Calculated properties

- rock-salt yttrium(III) nitride, (001) facet, film thickness 7.3 Å: DFT-LDA calculated minimum direct band gap 0.262 eV; vs experimental value: bulk YN (Fm-3m): smallest direct gap 1.45 eV (powder, optical absorption edge)
- ZnTe in F-43m, (110) surface, 6.6 Å film: HSE06@PBE calculated energy band gap 2.36 eV; vs experimental value: bulk ZnTe (F-43m): band gap 2.26 eV (bulk)
- 1T'-molybdenum(IV) telluride, free-standing 2D crystal, layer count 1: PET-OMAD-S (machine-learned potential) (remark: doubtful: it includes the strain energy of another functional's geometry) formation enthalpy -0.21 eV per atom
- monoclinic Ge2 Si2 Ta1 Ti1 in C2, no. 5: PET-OMAD-S (machine-learned potential) Hill shear modulus 107.3 GPa, Young's modulus (Voigt–Reuss–Hill average) 259.4 GPa, VRH Poisson's ratio 0.209, vL (polycrystal) 6.032 km/s, isotropic aggregate VS 3.658 km/s, θD from the mean sound velocity 489.6 K
- WMoTeS3, sheet: HSEsol (remark: doubtful) ionization energy 5.23 eV
- trigonal Al1 As1 Ga2 P2 in P3m1, no. 156: DFT (PBEsol) cell volume per atom 21.0 A^3/atom
- CdGeP2 in R3m, (11-20) surface, 8.0 Å film: DFT (PBEsol) calculated energy band gap 0.43 eV; vs experimental value: CdGeP2 (chalcopyrite, I-42d): band gap 1.72 eV (300 K, direct, undoped)
- HCdOCl in P63mc, (11-20) surface, 7.3 Å film: r2SCAN+rVV10 ionization energy 7.45 eV
- orthorhombic Mg1 Sb2 Si1 in Pna21, no. 33, (010) facet, film thickness 13.5 Å: DFT (r2SCAN) (remark: doubtful: it includes the strain energy of another functional's geometry) γ_surf 0.47 J m⁻²
- trigonal Ag1 Au4 Cu1 Sn6 in P3m1, no. 156: RPBE electronic density of states near the Fermi level (within about 0.4 eV) 0.343 states/eV per atom
- MgZnO2 in P3m1, neutral O vacancy (next to 1 Mg and 3 Zn), 36-atom cell: DFT (PBEsol) mean radial displacement of the defect's first coordination shell (positive outward) -0.130 Å, maximum atomic displacement in the host lattice 0.232 Å
- cubic Ag3 Li4 Na1 S4 in P-43m, no. 215: DFT (PBE) D_calc 3.755 g cm⁻³, ⟨dNN⟩ 2.611 Å, cell length a 6.058 Å, average distance between Na and its 4 nearest neighbours 2.659 Å, average distance between Ag and its 4 nearest neighbours 2.611 Å
- monoclinic Co1 Ga1 Na2 O4 in C2/m, no. 12, (010) facet, film thickness 4.4 Å: r2SCAN+rVV10 electron affinity χ 3.59 eV
- layered hexagonal aluminium nitride, (10-10) facet, film thickness 8.6 Å: PBEsol+D3(BJ) ionization energy 4.82 eV; vs experimental value: AlN (P63mc): ionisation energy 9.5 eV (air-exposed epitaxial film, unchanged after sputter and anneal, synchrotron ARUPS)
- trigonal Al1 As2 Ga1 in P3m1, no. 156, (11-20) facet, film thickness 8.1 Å: DFT (PBE) γ_surf 0.55 J m⁻²
- α-quartz silicon(IV) oxide in P3221, no. 154, (0001) facet, film thickness 7.3 Å: DFT (r2SCAN) ⟨dNN⟩ 1.577 Å, film thickness (nucleus to nucleus) 6.477 Å, smallest interatomic separation 1.513 Å